Calculated properties

Calculations on fluorite-type nickel disilicide with PET-OMAD-S (machine-learned potential) (remark: without LO-TO splitting) yield a top zone-centre optical mode of 316 cm^-1.
With DFT (LDA), we obtain for zirconium monosulfide (space group #187) (lattice fixed to that of TiS) (remark: without LO-TO splitting) a top zone-centre optical mode of 470 cm^-1.
Calculations on rock-salt zirconium nitride (space group #225) (-0.75% (001) biaxial strain) with DFT (PBEsol) (remark: without LO-TO splitting) yield a top zone-centre optical mode of 523 cm^-1.
Experiment gives BaF2 (fluorite, Fm-3m) at ambient pressure a highest zone-centre phonon of 240.9 cm⁻¹ (single crystal, 300 K, Raman spectroscopy). Calculations on fluorite-type barium fluoride (at 10 GPa) with DFT (PBEsol) (remark: without LO-TO splitting) yield a top zone-centre optical mode of 300 cm^-1.
With DFT (r2SCAN), we obtain for Hf2Li (space group #139) (remark: without LO-TO splitting) a top zone-centre optical mode of 379 cm^-1.
With DFT (PBEsol), we obtain for AuPd2In (space group #164) (remark: without LO-TO splitting) a top zone-centre optical mode of 220 cm^-1.
Calculations on B2 TiRu (space group #221) (+1% (001) biaxial strain) with MACE-MPA-0 (machine-learned potential) (remark: without LO-TO splitting) yield a top zone-centre optical mode of 202 cm^-1.
Calculations on TaWMo2 (space group #35) with DFT (PBEsol) (remark: without LO-TO splitting) yield a top zone-centre optical mode of 251 cm^-1.
Calculations on HfZr2N3 (space group #139) with DFT (PBEsol) (remark: without LO-TO splitting) yield a top zone-centre optical mode of 516 cm^-1.
Calculations on cubic perovskite cesium calcium chloride with DFT (PBEsol) (remark: without LO-TO splitting) yield a top zone-centre optical mode of 267 cm^-1.
With PET-OMat-S (machine-learned potential), we obtain for TaMoN (space group #160) (remark: without LO-TO splitting) a top zone-centre optical mode of 588 cm^-1.
Experiment gives InSb (F-43m) a highest zone-centre phonon of 179.5 cm⁻¹ (300 K, THz-TDS and far-FTIR reflectivity). Calculations on indium antimonide-I with DFT (PBE) (remark: without LO-TO splitting) yield a top zone-centre optical mode of 167 cm^-1.
With PET-OMAD-S (machine-learned potential), we obtain for ordered In0.5Ga0.5N (space group #166) (remark: without LO-TO splitting) a top zone-centre optical mode of 532 cm^-1.
Calculations on W2RhAl5 (space group P4/mmm) with PET-OMat-S (machine-learned potential) (remark: without LO-TO splitting) yield a top zone-centre optical mode of 357 cm^-1.
With DFT (PBEsol), we obtain for TiTaCu2 (space group P-6m2) (remark: without LO-TO splitting) a top zone-centre optical mode of 245 cm^-1.
With DFT (PBEsol), we obtain for matlockite-type BaFCl (space group P4/nmm) (remark: without LO-TO splitting) a top zone-centre optical mode of 284 cm^-1.